DFT results

PbGeO3 (space group Pm-3m, cubic) | DFT (PBE) (remark: without LO-TO splitting) | highest Γ-point phonon frequency: 500 1/cm
hexagonal NbB2, (0001) in-plane biaxial strain of -2.4% | vdW-DF-cx | calculated electronic band gap: 0.0 eV; vs lab value: unstrained NbB2 (P6/mmm): band gap = 0 eV (a metal, no gap)
FeCo7 (space group P4/mmm, tetragonal), uniaxial strain ε = -0.5% along [100] | DFT (PBEsol) | electronic DOS in a window of about ±0.2 eV centered on the Fermi energy: 1.111 states/eV per atom | spin polarisation near the Fermi level: -64.37 % | maximum local spin moment: 2.533 μ_B | strain energy: 0.150 meV atom⁻¹ | uniaxial stress (tension positive): -0.791 GPa
Mn3NiN (space group P4/mmm, tetragonal), uniaxial strain ε = +1% along [110] | DFT (PBEsol) | electronic DOS in a window of about ±0.2 eV centered on the Fermi energy: 0.936 states/eV per atom | spin polarisation near the Fermi level: 49.76 % | maximum local spin moment: 2.738 μ_B | strain energy: 0.962 meV atom⁻¹
CsCl-type CsBr (space group Pm-3m, cubic) | DFT (PBE) | arithmetic mean of the Voigt and Reuss shear moduli: 8.72 GPa | E_Hill: 22.48 GPa | c11: 33.51 GPa | c12: 9.86 GPa | c44: 7.10 GPa; vs lab value: shear modulus = 8.9 GPa (polycrystal, 293 K, Hill average computed from single-crystal elastic constants), Young's modulus = 23.4 GPa (polycrystal, 220 K, Hill average computed from single-crystal elastic constants), C11 = 30.63 GPa (CsCl type, single crystal, 298 K, adiabatic), C12 = 8.07 GPa (CsCl type, single crystal, 298 K), C44 = 7.5 GPa (single crystal, 293 K, ultrasonic)
Ir2GaSb (space group P-6m2, hexagonal) | DFT (PBE) | electronic DOS in a window of about ±0.2 eV centered on the Fermi energy: 0.399 states/eV per atom | Fermi velocity averaged over the Fermi surface: 7.287 10⁵ m/s | arithmetic mean of the Voigt and Reuss shear moduli: 60.18 GPa | E_Hill: 160.9 GPa | c11: 201.4 GPa | c12: 137.9 GPa
FeVO4 (space group Cmmm) | DFT (PBE) (remark: doubtful: it includes the strain energy of another functional's geometry) | ΔHf: -1.8 eV atom⁻¹; vs lab value: FeVO4 (P-1): formation enthalpy = -277.72 kcal/mol (298 K)
LaYO3 (space group P3m1, trigonal) | GW (G0W0 from PBE) | calculated electronic band gap: 5.6 eV
ordered Cd0.5Zn0.5SnO2 (space group Imm2, orthorhombic) | r2SCAN+D3(BJ) | cell length a: 5.439 Å | cell length b: 5.602 Å | c-axis lattice parameter: 8.632 Å | mass per unit volume: 6.051 g/cc | mean distance to the closest neighbouring atom: 2.088 Å | shortest bond length from Zn to its first coordination sphere: 2.019 Å
ordered Al0.8Ga0.2P0.8Sb0.2 (space group Cm, monoclinic), -4.5% biaxial strain in (001), no Poisson relaxation | DFT (PBEsol) (remark: doubtful: the gap is so narrow that the bands may be crossed or inverted) | calculated lowest direct band-gap energy E_dir: 0.262 eV
Si7C (space group P-43m, cubic), (111) in-plane biaxial strain of +1.6% | GFN1-xTB (tight binding) | electronic DOS in a window of about ±0.2 eV centered on the Fermi energy: 0.140 states/eV per atom | strain energy: 6.346 meV atom⁻¹ | average in-plane normal stress (+ tensile, − compressive): 3.287 GPa
LiAuSb (space group P4_222, tetragonal) | PET-OMAD-S (machine-learned potential) | cell volume per atom: 22 Å^3/atom
ordered Ba0.5Sr0.5ZrO3 (space group P4/mmm, tetragonal), P = 6 GPa | DFT-LDA | change in cell volume: -3.137 %
NbP (space group I41md) | revPBE | frequency of the lowest Γ-point optical mode (negative values denote imaginary frequencies): 178.1 1/cm
MgSn5O6 (space group P4mm, tetragonal) | r2SCAN meta-GGA | me*: 0.39 mₑ
MoCo2Al (space group Fm-3m, cubic), uniaxial strain ε = +3% along [001] | EAM (force field) | strain energy: 0.913 meV atom⁻¹ | uniaxial stress (tension positive): 0.636 GPa
ZnO, P = 5 GPa | DFT (PBEsol) | calculated electronic band gap: 0.8 eV; vs lab value: ZnO (P63mc) at ambient pressure: band gap = 3.2 eV (bulk)
ordered Sn0.2Ge0.8Te (space group Cm, monoclinic) | GLLB-SC (remark: doubtful) | me*: 0.23 mₑ
S (space group C2/m, monoclinic) | DFT-LDA (remark: doubtful: the k-mesh, or the interpolation on it, may be too coarse) | electronic DOS in a window of about ±0.2 eV centered on the Fermi energy: 0.174 states/eV per atom
B2 CoAl | DFT (PBEsol) | cell length a: 2.822 Å | mass per unit volume: 6.345 g/cc | mean distance to the closest neighbouring atom: 2.444 Å | shortest bond length from Al to its first coordination sphere: 2.444 Å | largest Al–ligand distance in the first coordination shell: 2.444 Å; vs lab value: a = 2.86 Å (CsCl type), density = 6.14 g/cm³ (B2, from lattice parameters)
NiCr2Se4 (space group Fd-3m, cubic), uniaxial strain ε = +0.75% along [001] | MACE-MPA-0 (machine-learned potential) | cell volume per atom: 19 Å^3/atom
CSi3 (space group Pmma, orthorhombic) | r2SCAN meta-GGA | mass per unit volume: 2.592 g/cc | mean distance to the closest neighbouring atom: 1.998 Å | cell length a: 3.542 Å | cell length b: 7.126 Å | c-axis lattice parameter: 4.887 Å | average distance from the C site to its 4 nearest neighbors: 1.954 Å
HfZr2N3 (space group P-3m1, trigonal), uniaxial strain ε = +1.2% along [11-20] | r2SCAN meta-GGA | cell length a: 3.226 Å | c-axis lattice parameter: 15.79 Å | mass per unit volume: 9.335 g/cc | mean distance to the closest neighbouring atom: 2.261 Å | shortest bond length from Hf to its first coordination sphere: 2.232 Å | largest Hf–ligand distance in the first coordination shell: 2.255 Å
rock-salt SrS (space group Fm-3m, cubic) | r2SCAN meta-GGA | mass per unit volume: 3.593 g/cc | mean distance to the closest neighbouring atom: 3.024 Å | cell length a: 6.048 Å | average distance from the S site to its 6 nearest neighbors: 3.024 Å; vs lab value: density = 3.643 g/cm³, a = 6.02 Å